Computed values

When monoclinic calcium silver scandium selenide Ca2AgScSe4 (P2/m) is calculated with r²SCAN shifted to the HSE06 gap, the refractive index at 589 nm in a direction 43° from the a axis is 2.75, the refractive index at 589 nm for light polarized along b is 2.79 and the RI at 589 nm (24° from the c axis) is 3.00.
We ran r²SCAN shifted to the HSE06 gap on orthorhombic barium calcium titanium oxide BaCaTi2O6 (Amm2) and found that its n (E ∥ a, λ = 589 nm) is 2.19, its refractive index at 589 nm for light polarized along b is 2.19 and its index of refraction for c-polarized light (589 nm) is 2.15.
We ran r²SCAN+rVV10 shifted to the HSE06 gap on monoclinic SrPbGeS4 (P2_1/m) and found that its refractive index at 589 nm in a direction 4° from the a axis is 2.65, its refractive index at 589 nm for light polarized along b is 2.66 and its refractive index (589 nm, nearly ⊥ ab plane) is 2.76.
When 2H-MoSe2 is calculated with r²SCAN+rVV10 shifted to the HSE06 gap, the ordinary refractive index at 589 nm is 4.79 and the index of refraction for c-polarized light (589 nm) is 3.43. Experimentally, it has a refractive index of 4.22 (2H, single crystal, in the basal plane, 77 K, long-wavelength limit, n-type) and a refractive index of 4.8 (2H, at 630 nm, Kramers-Kronig reflectivity).
We ran r²SCAN shifted to the HSE06 gap on hexagonal Y(OH)3 (P6_3/m) and found that its ordinary refractive index at 589 nm is 1.74 and its index of refraction for c-polarized light (589 nm) is 1.76.
We ran r²SCAN shifted to the HSE06 gap on stannite-type Cu2ZnSiS4 and found that its ordinary refractive index at 589 nm is 2.61 and its index of refraction for c-polarized light (589 nm) is 2.69.
We ran r²SCAN shifted to the HSE06 gap on monoclinic rubidium silver copper fluoride RbAgCuF6 (C2) and found that its RI at 589 nm (10° from the c axis) is 1.55, its 589 nm index of refraction with vibration direction approximately normal to (100) is 1.72 and its refractive index at 589 nm for light polarized along b is 1.78.
When monoclinic cesium ruthenium oxide Cs4RuO4 (C2/m) is calculated with r²SCAN+rVV10 shifted to the HSE06 gap, the refractive index at 589 nm in a direction 39° from the a axis is 2.02, the n(589 nm) at 22° from the b axis is 2.34 and the RI at 589 nm (49° from the c axis) is 2.51.
We ran r²SCAN shifted to the HSE06 gap on rhombohedral barium ruthenium tungsten oxide Ba4Ru2WO12 (R3m) and found that its ordinary refractive index at 589 nm is 3.01 and its index of refraction for c-polarized light (589 nm) is 2.90.
When orthorhombic bismuth telluride Bi2Te3 (Fmm2) is calculated with r²SCAN+rVV10 shifted to the HSE06 gap, the n (E ∥ a, λ = 589 nm) is 6.45, the refractive index at 589 nm for light polarized along b is 6.61 and the index of refraction for c-polarized light (589 nm) is 6.45. As measured, Bi2Te3 (R-3m) has a refractive index of 9.2 (single crystal, at 11000 nm, 118 K, infrared). As measured, Bi2Te3 (phase not stated) has a refractive index of 9.2 (single crystal, in the basal plane, over 8-14 um wavelength).
When monoclinic C12H12N2O4 (Cc) is calculated with r²SCAN+rVV10 shifted to the HSE06 gap, the n (E ∥ a, λ = 589 nm) is 1.62, the RI (λ = 589 nm, ⊥ ab plane) is 1.80 and the refractive index at 589 nm for light polarized along b is 1.95.
We ran r²SCAN+U shifted to the HSE06 gap on orthorhombic barium manganese fluoride BaMnF5 (P2_12_12_1) and found that its n (E ∥ a, λ = 589 nm) is 1.60, its refractive index at 589 nm for light polarized along b is 1.58 and its index of refraction for c-polarized light (589 nm) is 1.62.
When EuMnI4 (P2/m) is calculated with r²SCAN+U+rVV10 shifted to the HSE06 gap, the 589 nm index of refraction with vibration direction approximately normal to (100) is 2.00, the RI at 589 nm (3° from the c axis) is 2.12 and the refractive index at 589 nm for light polarized along b is 2.13.
We ran r²SCAN+rVV10 shifted to the HSE06 gap on rhombohedral thallium bismuth telluride TlBiTe2 (R-3m) and found that its ordinary refractive index at 589 nm is 7.90 and its index of refraction for c-polarized light (589 nm) is 7.69.
When FrBCl4 (Pmn21) is calculated with r²SCAN+rVV10 shifted to the HSE06 gap, the n (E ∥ a, λ = 589 nm) is 1.65, the refractive index at 589 nm for light polarized along b is 1.65 and the index of refraction for c-polarized light (589 nm) is 1.66.
We ran r²SCAN shifted to the HSE06 gap on trigonal barium thulium neptunium oxide BaTmNpO6 (P-31c) and found that its ordinary refractive index at 589 nm is 2.07 and its index of refraction for c-polarized light (589 nm) is 1.94.
We ran r²SCAN+rVV10 shifted to the HSE06 gap on orthorhombic K4IBr2Cl (Imma) and found that its n (E ∥ a, λ = 589 nm) is 1.66, its refractive index at 589 nm for light polarized along b is 1.66 and its index of refraction for c-polarized light (589 nm) is 1.65.
When monoclinic Hg5At2 (C2/m) is calculated with r²SCAN shifted to the HSE06 gap+SOC, the refractive index at 589 nm in a direction 6° from the a axis is 3.95, the refractive index at 589 nm for light polarized along b is 3.70 and the refractive index (589 nm, nearly ⊥ ab plane) is 3.77.
When hexagonal potassium lithium sulfide KLiS (P6_3/mmc) is calculated with r²SCAN shifted to the HSE06 gap, the ordinary refractive index at 589 nm is 1.88 and the index of refraction for c-polarized light (589 nm) is 1.96.
We ran r²SCAN shifted to the HSE06 gap on rhombohedral RbLi3(NO3)4 (R32) and found that its ordinary refractive index at 589 nm is 1.74 and its index of refraction for c-polarized light (589 nm) is 1.44.
When CuCrGeS4 (Imma) is calculated with r²SCAN shifted to the HSE06 gap, the n (E ∥ a, λ = 589 nm) is 3.68, the refractive index at 589 nm for light polarized along b is 3.78 and the index of refraction for c-polarized light (589 nm) is 3.89.
We ran r²SCAN shifted to the HSE06 gap on tetragonal LaYSb2O8 (I-4) and found that its ordinary refractive index at 589 nm is 2.00 and its index of refraction for c-polarized light (589 nm) is 1.97.
When triclinic C14H17ClN2OS2 (P-1) is calculated with r²SCAN+rVV10 shifted to the HSE06 gap, the refractive index at 589 nm in a direction 18° from the a axis is 1.74, the n(589 nm) at 39° from the b axis is 1.81 and the RI at 589 nm (52° from the c axis) is 2.05.
When CsCuBr3 (C2221) is calculated with r²SCAN+rVV10 shifted to the HSE06 gap, the n (E ∥ a, λ = 589 nm) is 3.14, the refractive index at 589 nm for light polarized along b is 3.48 and the index of refraction for c-polarized light (589 nm) is 3.51.